Calculated properties

compound & space group & case & theory & remark & result & measured \\
\hline
Ga$_{3}$Al$_{5}$P$_{7}$As & R3m, no. 160 & neutral Ga vacancy (site 2 of 3), supercell size: 48 atoms & r²SCAN & - & mean outward shift of the defect site's first shell of neighbours -0.096 Å; largest shift of a host atom 0.106 Å & - \\
Ni$_{4}$Zn & - & (110) thin film, approx. thickness: 12 Å, orientation: {210} (parent cubic basis), substitution: Co for outermost Ni & BEEF-vdW & - & net magnetic moment 0.49 μB/atom & - \\
HfTaVC2 & R3m & - & r2SCAN+D3(BJ)-ATM & - & density of states within about 0.4 eV of the Fermi level 0.430 states/eV per atom & - \\
Ca$_{2}$MoN$_{3}$(001) & P$\bar{1}$, no. 2 & 11.8 Å thick film & vdW-DF-C09 & - & electron affinity 2.78 eV & - \\
LaCN$_{2}$F & Cmcm, no. 63 & P atom occupying a N lattice site, 1 in every 20 substituted & vdW-DF-C09 & - & calculated widest gap near the Fermi level 2.253 eV; calculated gap between filled and empty levels 2.253 eV & - \\
SnGe$_{5}$S$_{3}$Te$_{3}$ & P1, no. 1 & Li atom occupying a Ge lattice site (site 3 of 5), 1 in every 10 substituted & HSE & doubtful: it includes the strain energy of another functional's geometry & substitution energy -1.74 eV & - \\
Ga$_{5}$AlN$_{3}$Sb$_{3}$(010) & Cm, no. 8 & 16.7 Å thick film & r²SCAN & - & calculated band gap 0.83 eV & - \\
La$_{5}$Ga$_{2}$ & C2/c, no. 15 & - & r2SCAN+D3(BJ) & - & volume 30.1 Å³/atom & - \\
MnPd$_{3}$Al$_{4}$(110) & P4/mmm, no. 123 & 6.3 Å thick film & GGA-PBEsol & - & density of states within about 0.2 eV of the Fermi level 0.499 states/eV per atom; spin polarisation near the Fermi level -9.28 %; largest spin moment on one atom 2.934 μB & - \\
PoSbBr & P3m1, no. 156 & - & TPSS & doubtful: it includes the strain energy of another functional's geometry & formation energy -0.35 eV/atom & - \\
wurtzite BAs & P63mc & - & GFN1-xTB (tight binding) & - & volume 13.1 Å³/atom & BAs (F-43m): volume = 13.63 Å³/atom (diffraction) \\
Ca$_{6}$VO$_{8}$ & Fm$\bar{3}$m, no. 225 & Na atom occupying a Ca lattice site, 1 in every 12 substituted & GGA-PBEsol & - & lattice constant a 9.324 Å; mean distance from the doped site to its 6 nearest neighbours 2.413 Å; change in volume per atom -0.281 % & - \\
Y$_{3}$Sc$_{2}$(11$\bar{2}$0) & R$\bar{3}$m, no. 166 & 3.4 Å thick film & r²SCAN & - & work function 2.99 eV & - \\
Pd2AgAuSb8 & I4/mmm & - & LDA (VWN)+SOC & - & density of states within about 0.4 eV of the Fermi level 0.401 states/eV per atom & - \\
NdZnAsO & P4/nmm & (100) surface, 8.0 Å film & GGA-PBEsol & - & surface energy 0.90 J/m2 & - \\
Ta$_{3}$Mo$_{4}$(10$\bar{1}$1) & R$\bar{3}$m, no. 166 & 11.4 Å thick film & HSE & - & calculated band gap 0.00 eV & - \\